Computed values

monoclinic HfZrTi2O8 in C2/m / PBE / cell parameter a 9.513 Å / cell parameter along the b axis 6.246 Å / c-axis length 4.756 Å / theoretical density 5.799 g/cm^3 / mean NN distance 2.004 Å / lattice parameter β (conventional cell) 90.54 degrees
cubic SRO, at 5 GPa / PBEsol / cell parameter a 3.878 Å / theoretical density 6.737 g/cm^3 / mean NN distance 2.100 Å / distance from oxygen to the closest atom in its first coordination shell 1.939 Å / d_max from O to its first coordination shell 1.939 Å / volume change -2.436 %; vs lab value: SrRuO3 (orthorhombic, Pnma) at ambient pressure: density = 6.484 g/cm³
orthorhombic InGa3N3Sb in Pmm2, +0.8% axial strain in the [100] direction / PBE / cell parameter a 3.289 Å / cell parameter along the b axis 7.878 Å / c-axis length 4.976 Å / theoretical density 6.283 g/cm^3 / mean NN distance 2.136 Å / distance from antimony to the closest atom in its first coordination shell 2.737 Å
rhombohedral ZrMoCN in R3m / PBE / cell parameter a 3.184 Å / c-axis length 15.51 Å / theoretical density 7.801 g/cm^3 / mean NN distance 2.215 Å
orthorhombic PdV2O4 in Imma / PBE+U / cell parameter a 6.079 Å / cell parameter along the b axis 6.282 Å / c-axis length 8.732 Å
rhombohedral PtNi2Cu4 in R3m / PBE / cell parameter a 2.615 Å / c-axis length 43.86 Å / theoretical density 10.87 g/cm^3 / mean NN distance 2.533 Å / distance from copper to the closest atom in its first coordination shell 2.509 Å / d_max from Cu to its first coordination shell 2.717 Å
trigonal TiMoN2 in P3m1 / r2SCAN / cell parameter a 3.084 Å / c-axis length 5.786 Å / theoretical density 5.988 g/cm^3 / mean NN distance 1.943 Å
rhombohedral Hg5S3Se2 in R3m / PBEsol / cell parameter a 4.229 Å / c-axis length 51.91 Å / theoretical density 7.787 g/cm^3 / mean NN distance 2.578 Å / distance from selenium to the closest atom in its first coordination shell 2.632 Å / d_max from Se to its first coordination shell 2.661 Å
hexagonal HfCo3B4 in P63/m / PBE / cell parameter a 7.243 Å / c-axis length 3.211 Å
SnSSe, two-dimensional structure / LDA / cell parameter a 3.687 Å / mean NN distance 2.603 Å / distance between the outermost atomic planes 3.044 Å
tetragonal PbZrO2Se in P4/mmm, at 10 GPa / PBEsol / cell parameter a 4.063 Å / c-axis length 5.195 Å / theoretical density 7.929 g/cm^3 / mean NN distance 2.313 Å / distance from oxygen to the closest atom in its first coordination shell 2.031 Å / d_max from O to its first coordination shell 2.031 Å
ZnSnCTe in I212121 / PBE / cell parameter a 5.375 Å / cell parameter along the b axis 5.493 Å / c-axis length 12.14 Å / theoretical density 6.000 g/cm^3 / mean NN distance 2.303 Å / distance from tin to the closest atom in its first coordination shell 2.227 Å
monoclinic TiMo7 in C2/m, -3% axial strain in the [001] direction / r2SCAN / cell parameter a 5.493 Å / cell parameter along the b axis 9.022 Å / c-axis length 5.282 Å / theoretical density 9.636 g/cm^3 / mean NN distance 2.634 Å / distance from molybdenum to the closest atom in its first coordination shell 2.626 Å
tetragonal RbPb2Cl5 in I4/mcm, at 3 GPa / PBEsol / cell parameter a 7.813 Å / c-axis length 12.95 Å / theoretical density 5.691 g/cm^3 / mean NN distance 2.847 Å / average distance from the Rb site to its 10 nearest neighbors 3.273 Å; vs lab value: RbPb2Cl5 (monoclinic, P21/c) at ambient pressure: density = 5.041 g/cm³
rhombohedral AlGaO3 in R3c, +1% axial strain in the [0001] direction / PBEsol / cell parameter a 4.883 Å / c-axis length 13.34 Å / theoretical density 5.234 g/cm^3 / mean NN distance 1.889 Å / distance from oxygen to the closest atom in its first coordination shell 1.881 Å / d_max from O to its first coordination shell 2.095 Å
trigonal vanadium disulfide in P-3m1, under biaxial strain of +3.6% in the (0001) plane / PBE+D3(BJ) / cell parameter a 3.251 Å / c-axis length 5.485 Å / theoretical density 3.805 g/cm^3 / mean NN distance 2.358 Å / distance from vanadium to the closest atom in its first coordination shell 2.358 Å / d_max from V to its first coordination shell 2.358 Å; vs lab value: unstrained VS2 (P-3m1): a = 3.22, c = 5.75 Å
tetragonal iron(II) oxide in I-4m2, at 6 GPa / LDA / cell parameter a 2.999 Å / c-axis length 4.187 Å / theoretical density 6.336 g/cm^3 / mean NN distance 1.829 Å / distance from iron to the closest atom in its first coordination shell 1.829 Å / d_max from Fe to its first coordination shell 1.829 Å; vs lab value: FeO (wüstite, NaCl type, Fm-3m) at ambient pressure: density = 5.7 g/cm³ (iron-deficient Fe1-xO)
tetragonal Fe2CoPd in P4/mmm, under biaxial strain of -1.2% in the (001) plane / PBE / cell parameter a 2.710 Å / c-axis length 6.853 Å / theoretical density 9.143 g/cm^3 / mean NN distance 2.514 Å / distance from iron to the closest atom in its first coordination shell 2.454 Å / d_max from Fe to its first coordination shell 3.068 Å
tetragonal germanium dioxide, under biaxial strain of +2.4% in the (001) plane / PBE / cell parameter a 4.594 Å / c-axis length 2.870 Å / theoretical density 5.738 g/cm^3 / mean NN distance 1.895 Å / distance from oxygen to the closest atom in its first coordination shell 1.895 Å / d_max from O to its first coordination shell 2.011 Å; vs lab value: unstrained GeO2 (P42/mnm): a = 4.395, c = 2.86 Å (X-ray diffraction); unstrained GeO2 (rutile, P42/mnm): density = 6.277 g/cm³
Y2Sc5GaN8 in P4/mmm, +1% biaxial strain in the (001) plane / PBEsol / cell parameter a 4.634 Å / c-axis length 8.944 Å / theoretical density 5.052 g/cm^3 / mean NN distance 2.202 Å / distance from scandium to the closest atom in its first coordination shell 2.173 Å / d_max from Sc to its first coordination shell 2.319 Å
tetragonal Cs2CuInBr6 in I4/mmm, under biaxial strain of -0.75% in the (110) plane / PBE / cell parameter a 8.090 Å / c-axis length 10.57 Å / theoretical density 4.433 g/cm^3 / mean NN distance 2.821 Å / distance from copper to the closest atom in its first coordination shell 2.349 Å / d_max from Cu to its first coordination shell 2.349 Å
orthorhombic CoWP in Pnma, at 3 GPa / PBE / cell parameter a 5.771 Å / cell parameter along the b axis 3.742 Å / c-axis length 6.733 Å / theoretical density 12.50 g/cm^3 / mean NN distance 2.251 Å / distance from tungsten to the closest atom in its first coordination shell 2.379 Å
mullite-type Bi2Al4O9, under biaxial strain of +1% in the (001) plane / PBEsol / cell parameter a 7.769 Å / cell parameter along the b axis 8.233 Å / c-axis length 5.681 Å / theoretical density 6.123 g/cm^3 / mean NN distance 1.861 Å / distance from aluminum to the closest atom in its first coordination shell 1.751 Å; vs lab value: Bi2Al4O9 (Pbam): a = 7.713, b = 8.114, c = 5.691 Å (diffraction, on the paper's own axes); unstrained Bi2Al4O9 (Pbam): density = 6220 kg/m³
monoclinic ZrPtS4 in C2/m, -0.8% axial strain in the [001] direction / rVV10 / cell parameter a 12.79 Å / cell parameter along the b axis 3.659 Å / c-axis length 5.981 Å / theoretical density 5.375 g/cm^3 / mean NN distance 2.487 Å / distance from zirconium to the closest atom in its first coordination shell 2.575 Å